Computed values

[HSE03] Br1 Cr1 S1 in Pmmn, No. 59: calculated bandgap energy = 1.52 eV; vs experimental value: band gap 1.5 eV (single crystal, direct, approximate value)
[r²SCAN+SOC] FeB-type ThSi: calculated bandgap energy = 0.00 eV
[r²SCAN+D3(BJ)] GaAl2SbAs2 in I-4m2, at 6 GPa: calculated bandgap energy = 1.32 eV
[PW91] CdCl2, sheet: calculated bandgap energy = 3.88 eV
[AM05] Cd1 Ge1 Lu1 in P63/mmc, No. 194, on the lattice of LuAuGe: calculated bandgap energy = 0.00 eV
[PBEsol] Al1 Cd3 In1 O6 in R3m, No. 160, on the lattice of Zn3InAlO6: calculated bandgap energy = 0.36 eV
[GW (G₀W₀@LDA)] Cu1 S2 Sc1 in P3m1, No. 156, at 3 GPa: calculated bandgap energy = 1.84 eV; vs experimental value: Cu1 S2 Sc1 (P3m1) at ambient pressure: band gap 2.05 eV (powder, diffuse reflection spectroscopy)
[GW (G₀W₀@PBE)] Se2 Te1 Y2 in I-4m2, No. 119: calculated bandgap energy = 1.37 eV
[LDA+U] O4 Ti1 V1 in Cmmm, No. 65, -3% uniaxial strain along [010]: calculated bandgap energy = 1.09 eV
[RPBE+SOC] C1 Ti1 in Fm-3m, No. 225, on the lattice of HfC: calculated bandgap energy = 0.00 eV
[LDA] Se8 Sn3 Ta1 in P2/m, No. 10: calculated bandgap energy = 0.00 eV
[r²SCAN+rVV10] S3 Se5 Ta2 W2 in P3m1, No. 156, on the lattice of W2Ti2S3Se5: calculated bandgap energy = 0.00 eV